C3H5AuFN (P2_1/m, no. 11) | HSE06+D3 | theoretical smallest direct gap 5.218 eV
anticotunnite Li2O, +3% biaxial strain in the (100) plane, other dimensions held | HSE06 | theoretical smallest direct gap 6.835 eV | hole mass (harmonic mean over directions) 1.470 m_e | energy relative to the unstrained cell 5.907 meV/atom | mean in-plane stress, positive in tension 4.490 GPa
Pd2CuPb (Pmmn, no. 59) | PET-OMat-S (machine-learned potential) | volume 17 Å³ per atom
PbSnHgSe3 (Imm2, no. 44) | HSE06 (remark: doubtful: it includes the strain energy of another functional's geometry) | energy of formation -0.4 eV per atom
Hg3PbTe4 (P-43m) | r²SCAN | energy of formation -0.2 eV per atom
Rb3ClBr2 (P-3m1, no. 164) | HSE06 | volume 41 Å³ per atom
GaSF (P3m1, no. 156), at 2 GPa | DD-r²SCANH | theoretical band gap 5.8 eV
FeCo6Pd (Pmm2, no. 25) | PBEsol+DMFT | largest lasting moment of a d shell in the paramagnet 2.192 μB | largest instantaneous moment of a d shell 2.583 μB
Pd2AuAl (P4/mmm, no. 123) | AM05 | elastic constant C13 155.4 GPa | elastic constant C33 195.1 GPa | elastic constant C44 85.44 GPa | Poisson's ratio (Hill average) 0.361 | longitudinal speed of sound in a polycrystal 4.417 km/s | transverse speed of sound in a polycrystal 2.062 km/s
HfVS2Se2 (P-3m1, no. 164), on the lattice of HfTaS2Se2 | r²SCAN+rVV10 | net moment 0.2 μB per atom
Cs2YBiS4 (P2/m, no. 10) | PET-OMAD-S (machine-learned potential) | lowest optical phonon at the zone centre (negative if imaginary) 43.30 cm⁻¹
Sb3S2 (I4/mmm, no. 139) | optB88-vdW | energy of formation 0.1 eV per atom
AgSn2Sb (R-3m, no. 166) | r²SCAN | volume 26 Å³ per atom
LaCoSn (P4/nmm, no. 129) | r²SCAN (remark: doubtful) | energy of formation -0.5 eV per atom
B8N3As4Sb (P3m1, no. 156) | PBEsol | volume 11 Å³ per atom
Rb2SiH5F (I4mm, no. 107) | AM05 (remark: without LO-TO splitting) | top optical phonon 1774 cm⁻¹
Ag2Zn5Al (Pbam, no. 55), +2% biaxial strain in the (010) plane | PBEsol | volume 15 Å³ per atom
PtCoNi14 (Amm2, no. 38) | EAM (force field) | lowest optical phonon at the zone centre (negative if imaginary) 82.45 cm⁻¹
hcp Ar (P6_3/mmc, no. 194) | r²SCAN+D3(BJ) | volume 37 Å³ per atom
In4Ga2P3As3 (P3m1, no. 156) | PBEsol | volume 25 Å³ per atom
Ge6Se5Te (C2/m, no. 12) | mBJ | theoretical band gap 0.2 eV
Fe2CoPt8 (C2/m, no. 12) | PBEsol+DMFT | largest lasting moment of a d shell in the paramagnet 2.758 μB | largest instantaneous moment of a d shell 2.940 μB
HgCdSeTe (Pmn2_1, no. 31), on the lattice of HgZnSeTe | HSE06 | theoretical band gap 0.7 eV
CsRb2ReO4 (P-42c) | PBEsol | energy of formation -1.7 eV per atom
Mn2Rh3Sb (P-3m1, no. 164), +1.5% biaxial strain in the (0001) plane | r²SCAN | density of states within about 0.2 eV of the Fermi level 0.284 states/eV per atom | spin polarisation near the Fermi level 79.08 % | largest spin moment on one atom 4.043 μB | energy relative to the unstrained cell 7.017 meV/atom | mean in-plane stress, positive in tension 4.967 GPa
GeO2 (Pa-3) | PET-OMat-S (machine-learned potential) | volume 9 Å³ per atom [expt.: GeO2 (P42/mnm): volume = 9.26 Å³/atom (diffraction)]
CoNiAlSi2 (Pm, no. 6) | LDA (remark: doubtful: it includes the strain energy of another functional's geometry) | energy relative to the P2/c order 1.766 meV/atom
SrSnO3 (Imma, no. 74) | RS-DDH | theoretical band gap 4.0 eV [expt.: SrSnO3 (Pnma): band gap = 3.9 eV (powder, 295 K, UV-Vis-NIR reflectance)]
Ce2AgAuSi2 (P3m1, no. 156), -3% uniaxial strain along [1-100] | PBEsol (remark: doubtful: the average over energy may be far from the value at the Fermi level itself, and can even change the other way) | density of states within about 0.2 eV of the Fermi level 2.833 states/eV per atom
Ba2FePbO6 (Fm-3m, no. 225), at 9 GPa | PBEsol+U (remark: not the ground state) | volume 13 Å³ per atom
C7H5Br2NO2 (P-1, no. 2), +1% uniaxial strain along [010] | r²SCAN+D3(BJ) | lattice constant a 4.268 Å | lattice constant b 8.761 Å | lattice constant c 11.70 Å | density 2.381 g/cm³ | mean distance to the nearest neighbour 1.238 Å | shortest distance from Br to its first shell of neighbours 1.892 Å [expt.: C7H5Br2NO2 (P-1): a = 4.259, b = 8.674, c = 12.083 Å (single crystal, 293 K, single-crystal X-ray diffraction, on the paper's own axes)]
PtNi3Si2 (P-6m2), at 1.5 GPa | TM | density of states within about 0.2 eV of the Fermi level 0.548 states/eV per atom